Simulation summary

U2Pt2Cd (space group P4/mbm) by DFT-r2SCAN => ΔE$_{f}$ -0.71 eV/atom
rhombohedral ScW(PO$_{4}$)$_{3}$ (space group R$\bar{3}$) by DFT-r2SCAN => ΔE$_{f}$ -2.60 eV/atom
trigonal Sc$_{3}$PdCu$_{8}$ (space group P3m1) by DFT-r2SCAN => ΔE$_{f}$ -0.30 eV/atom
Nb2W3Mo2 (space group R-3m) by DFT-r2SCAN => ΔE$_{f}$ -0.09 eV/atom
monoclinic Mg$_{2}$Cd$_{2}$Te$_{3}$Se (space group C2) by r2SCAN+rVV10 => ΔE$_{f}$ -0.84 eV/atom
monoclinic Zr$_{3}$CoGa$_{3}$ (space group C2/m) by DFT-r2SCAN => ΔE$_{f}$ -0.60 eV/atom
Cs2NaGdCl6 (space group Fm-3m) by DFT-r2SCAN => ΔE$_{f}$ -2.46 eV/atom; vs observed: formation enthalpy = -2380 kJ/mol (ideal cryolite (elpasolite), cubic, single crystal, 298 K, solution calorimetry with thermochemical cycle)
hexagonal antiperovskite Ba$_{3}$SbN by DFT-r2SCAN => ΔE$_{f}$ -1.09 eV/atom
cubic CoPt$_{3}$Si$_{8}$ (space group Pm$\bar{3}$m) by DFT (LDA) => ΔE$_{f}$ -0.55 eV/atom
tetragonal TlHo$_{5}$Te$_{4}$ (space group I4/m) by r2SCAN+rVV10 => ΔE$_{f}$ -1.34 eV/atom
orthorhombic Rb$_{2}$FeO$_{4}$ (rubidium ferrate) (space group Pnma) by DFT-r2SCAN => ΔE$_{f}$ -1.56 eV/atom
tetragonal NaNi$_{47}$Cu$_{16}$ (space group I4/mmm) by DFT-r2SCAN => ΔE$_{f}$ 0.09 eV/atom
CaCoSi$_{2}$O$_{6}$ pyroxene by r2SCAN+U => ΔE$_{f}$ -2.89 eV/atom
hexagonal TaMnGe (space group P$\bar{6}$2m) by DFT-r2SCAN => ΔE$_{f}$ -0.33 eV/atom
tetragonal ScZr$_{4}$N$_{5}$ (space group I4/m) by DFT-r2SCAN => ΔE$_{f}$ -2.01 eV/atom
tetragonal CdIn$_{2}$GeN$_{4}$ (space group I$\bar{4}$2m) by r2SCAN+rVV10 => ΔE$_{f}$ -0.15 eV/atom
orthorhombic Fe$_{5}$Co$_{6}$Ga (space group Immm) by DFT-r2SCAN => ΔE$_{f}$ -0.23 eV/atom
monoclinic Mn$_{2}$Pd$_{3}$Sn (space group C2/m) by DFT-r2SCAN => ΔE$_{f}$ -0.51 eV/atom
hexagonal Pb$_{6}$GeO$_{8}$ (space group P6$_{3}$mc) by DFT-r2SCAN => ΔE$_{f}$ -1.38 eV/atom
orthorhombic Pt$_{15}$IrSe$_{16}$ (space group Fmmm) by DFT-r2SCAN => ΔE$_{f}$ -0.34 eV/atom
triclinic Mg$_{4}$Cd$_{8}$Zn$_{4}$OTe$_{15}$ (space group P1) by HSEsol => ΔE$_{f}$ -0.69 eV/atom
monoclinic Li$_{3}$Ba$_{2}$TaN$_{4}$ (space group C2/c) by DFT-r2SCAN => ΔE$_{f}$ -1.03 eV/atom
monoclinic NaV$_{3}$O$_{8}$ (sodium trivanadate) (space group P2$_{1}$/m) by DFT-r2SCAN => ΔE$_{f}$ -2.48 eV/atom
Zn4Te3Se (space group P-43m) by r2SCAN+rVV10 => ΔE$_{f}$ -0.59 eV/atom